{"formula": "LaSeI", "sg": "Pmmn", "xc": "r2SCAN", "incompressibility [GPa]": 11}
{"formula": "Ca1 Hf3 O1", "sg": "Cmcm, No. 63", "xc": "r2SCAN", "incompressibility [GPa]": 88}
{"formula": "Bi1 Sn1 Te3", "sg": "R3m, No. 160", "xc": "r²SCAN+rVV10", "incompressibility [GPa]": 32}
{"formula": "cubic LaAlO3", "sg": "Pm-3m, No. 221", "experimental value": "LaAlO3 (rhombohedral perovskite, R-3c): bulk modulus 177 GPa (XRD)", "xc": "r2SCAN", "incompressibility [GPa]": 212}
{"formula": "vacancy-ordered double perovskite Cs2TeCl6", "xc": "r2SCAN", "incompressibility [GPa]": 12}
{"formula": "Cr1 N5 Sr5", "sg": "C2/m, No. 12", "xc": "r²SCAN+rVV10", "incompressibility [GPa]": 50}
{"formula": "Ca3 O6 Te1", "sg": "R-3, No. 148", "xc": "r2SCAN", "incompressibility [GPa]": 112}
{"formula": "Ca2BeSi2O7", "sg": "P-421m", "xc": "r2SCAN", "incompressibility [GPa]": 118}
{"formula": "B1 In1 Nb2", "sg": "P63/mmc, No. 194", "xc": "r2SCAN", "incompressibility [GPa]": 153}
{"formula": "Ge1 S4 Sb2", "sg": "R3m, No. 160", "xc": "r²SCAN+rVV10", "incompressibility [GPa]": 36}
{"formula": "K3 Ni2 O4", "sg": "Cmcm, No. 63", "xc": "r²SCAN+U", "incompressibility [GPa]": 48}
{"formula": "pyrochlore La2Sn2O7", "experimental value": "bulk modulus 190 GPa (polycrystal, ultrasonic resonance)", "xc": "r2SCAN", "incompressibility [GPa]": 173}
{"formula": "B2 Mg1 O5 Sr1", "sg": "P21/c, No. 14", "xc": "r2SCAN", "incompressibility [GPa]": 89}
{"formula": "Na3 S8 Sn4", "sg": "C2/m, No. 12", "xc": "r²SCAN+rVV10", "incompressibility [GPa]": 35}
{"formula": "Li1 O4 Sc1 Si1", "sg": "Pnma, No. 62", "experimental value": "bulk modulus 118 GPa (olivine, single crystal, 300 K, isothermal, K' fixed at 4, high-pressure X-ray diffraction)", "xc": "r2SCAN", "incompressibility [GPa]": 113}
{"formula": "Ga1 O1 Y3", "sg": "Pnma, No. 62", "xc": "r2SCAN", "incompressibility [GPa]": 80}